Computed values

silica in P212121, No. 19, -1% biaxial strain in the (001) plane by DFT (r2SCAN) → electron effective mass 0.53 electron masses; vs expt.: SiO2 (amorphous): electron mass 0.5 m_e (film, tunnelling effective mass, thermally grown thin oxide, Fowler-Nordheim tunnelling)
CrCo in Pnma, at 10 GPa by DFT (r2SCAN) → longest distance from Cr to its first shell of neighbours 2.492 Å, change in volume -3.207 %
ScHfNi4Al2 in P-6m2, No. 187 by SevenNet-l3i5 (machine-learned potential) → formation energy -0.64 eV per atom
Cr2MoAg12 in I4/m, No. 87 by DFT (LDA) (remark: doubtful: it includes the strain energy of another functional's geometry) → formation energy 0.35 eV per atom
Mg3BeN2O in P4/mmm by DFT-PBEsol → volume 10.2 Å³ per atom
MgLaNi2Sn2 in P-3m1, No. 164 by hybrid DFT (HSE06) → computed band gap 0.00 eV
In5GaSb5As in P3m1, No. 156 by vdW-DF-cx → formation energy -0.07 eV per atom
CoAu3In3Sn in Pmm2, no spin by DFT (r2SCAN) (remark: doubtful: it includes the strain energy of another functional's geometry) → energy relative to the ferromagnetic start 246.6 meV per Co atom
Sr3WS6 in C2/m, No. 12 by DFT (r2SCAN) → computed smallest direct gap 0.643 eV
magnesium hafnate in P4mm, No. 99 by DFT (r2SCAN) → lattice constant a 3.962 Å, lattice constant c 4.308 Å, density 6.158 g/cm³, mean distance to the nearest neighbour 2.007 Å
In3Ga4SbAs6 in R3m, No. 160, -1% biaxial strain in the (0001) plane by DFT-PBEsol → volume 25.5 Å³ per atom
CdSe in Fm-3m by PET-MAD-S 1.6 (machine-learned potential) → volume 22.9 Å³ per atom; vs expt.: CdSe (P63mc): volume 28.05 Å³/atom (diffraction)